Calculated properties

Formula & Symmetry & Case & experimental value & Functional & Remark & Result \\
\hline
HfSn₂SiO₈ & Pmmm & biaxial ε∥ = +1%, (001) plane & - & GGA-PBE & - & hole mass (harmonic mean over directions) 2.164 m_e \\
Cd₃Se₂Te & Cmc2₁ & -3.6% uniaxial strain parallel to [100] & - & r²SCAN & without LO-TO splitting & top optical phonon 188 cm⁻¹ \\
Y₄Pd₄SiBi & P4/m & - & - & WC & doubtful: it includes the strain energy of another functional's geometry & energy of formation -0.86 eV per atom \\
Pd (palladium) & - & - & shear modulus = 43 GPa (polycrystal), Young's modulus = 123 GPa (polycrystal, 293 K), C11 = 227.1 GPa (single crystal, 300 K), C12 = 176 GPa (single crystal, 300 K) & LDA & - & density of states within about 0.2 eV of the Fermi level 2.078 states/eV per atom; mean Fermi velocity 3.074 10⁵ m/s; shear modulus (Hill average) 55.55 GPa; Young's modulus (Hill average) 154.1 GPa; elastic constant C11 269.2 GPa; elastic constant C12 206.5 GPa \\
PbSbAsO6 & P312 & - & - & HSE & - & calculated band gap 3.18 eV \\
Fe₃Al₃S₄O₄ & R3m & - & - & PET-OMat-S (machine-learned potential) & without LO-TO splitting & top optical phonon 721 cm⁻¹ \\
In₃GaSe₃S & P3m1 & biaxial ε∥ = -0.5%, (0001) plane & - & PBE+D3(BJ) & - & mean electron mass 0.09 electron masses \\
BiRuTi₂O₆ & R3 & - & - & SevenNet-l3i5 (machine-learned potential) & - & volume 11.7 Å³ per atom \\
WReO6 & - & sheet, +4.8% biaxial strain in its plane & - & r²SCAN & - & calculated band gap 0.00 eV \\
Cu₄Ag₂GaSn & Amm2 & biaxial ε∥ = +2%, (010) plane & - & GGA-PBEsol & - & volume 14.5 Å³ per atom \\
B2 AlNi & - & biaxial ε∥ = +4.5%, (111) plane & - & WC & - & density of states within about 0.2 eV of the Fermi level 0.449 states/eV per atom; mean Fermi velocity 6.954 10⁵ m/s \\
YAlInN₃ & P3m1 & - & - & MACE-MPA-0 (machine-learned potential) & without LO-TO splitting & top optical phonon 568 cm⁻¹ \\
PbCdS₂ & P3m1 & under 1 GPa pressure & - & GGA-PBEsol & - & calculated band gap 1.02 eV \\
GaAlNSb & Pmm2 & - & - & GGA-PBEsol & without LO-TO splitting & top optical phonon 719 cm⁻¹ \\
ordered Hf₀.₅Ti₀.₅O₂ & P2₁ & uniaxially strained by +1% along [100], zero transverse strain & - & GGA-PBE & doubtful & hole mass (harmonic mean over directions) 2.877 m_e \\
ZrSi7C8 & R3m & - & - & SevenNet-l3i5 (machine-learned potential) & without LO-TO splitting & top optical phonon 870 cm⁻¹ \\